Simulation summary

SrBiCuS$_{3}$ [#63]
functional: AM05
ΔE$_{f}$: -0.95 eV/atom

Fe$_{3}$Co$_{4}$PtPd$_{4}$ [#25]
functional: SevenNet-0 (machine-learned potential)
ΔE$_{f}$: 0.00 eV/atom

GeSb$_{2}$Se$_{4}$, 2D slab
functional: r²SCAN+rVV10
remark: doubtful: it includes the strain energy of another functional's geometry
ΔE$_{f}$: -0.19 eV/atom

BaSrMg4Bi4 [P-3m1]
functional: DFT-PBE
ΔE$_{f}$: -0.61 eV/atom

In$_{3}$V$_{2}$As$_{3}$ [#155]
functional: DFT-PBE
remark: doubtful: it includes the strain energy of another functional's geometry
ΔE$_{f}$: 0.20 eV/atom

NbMoSe$_{3}$Te [#156]
functional: r²SCAN+D3(BJ)
ΔE$_{f}$: -0.71 eV/atom

paraelectric LiNbO3 [R-3c]
functional: SevenNet-0 (machine-learned potential)
ΔE$_{f}$: -2.48 eV/atom
experiment: LiNbO3 (rhombohedral, R3c): formation enthalpy -1342 kJ/mol (powder, 298 K, oxide melt solution calorimetry with thermochemical cycle)

MoSiC$_{2}$ [#186]
functional: DFT (LDA)
remark: doubtful: it includes the strain energy of another functional's geometry
ΔE$_{f}$: 0.29 eV/atom

rhombohedral Bi2Se3 [R-3m]
functional: PET-OMat-S+D3(BJ) (machine-learned potential)
ΔE$_{f}$: -0.39 eV/atom
experiment: formation enthalpy -139.95 kJ/mol

BaSrHfTiO$_{6}$ [#216]
functional: DFT-PBE
remark: doubtful: it includes the strain energy of another functional's geometry
ΔE$_{f}$: -3.23 eV/atom

NiGeS2 [P-3m1]
functional: LAK
remark: doubtful: it includes the strain energy of another functional's geometry
ΔE$_{f}$: -0.03 eV/atom

CdSe [Fm-3m], started as Pnma
functional: SevenNet-0 (machine-learned potential)
remark: doubtful: it includes the strain energy of another functional's geometry
ΔE$_{f}$: -0.47 eV/atom
experiment: CdSe (α, P63mc): formation enthalpy -146.8 kJ/mol (298.15 K, Knudsen/torsion effusion)

GaAl$_{2}$N$_{3}$ [#156], P3m1 site ordering, fraction of unlike pairs = 33%
functional: PET-OMat-S (machine-learned potential)
ΔE$_{f}$: -1.14 eV/atom

CoCuAl [Pmmm]
functional: DFT-PBE
remark: doubtful: it includes the strain energy of another functional's geometry
ΔE$_{f}$: 0.26 eV/atom

KAlSTe [#25]
functional: revPBE
ΔE$_{f}$: -0.93 eV/atom

Cu3In2ScO6 [P-3m1]
functional: DFT (r2SCAN)
remark: doubtful: it includes the strain energy of another functional's geometry
ΔE$_{f}$: -1.73 eV/atom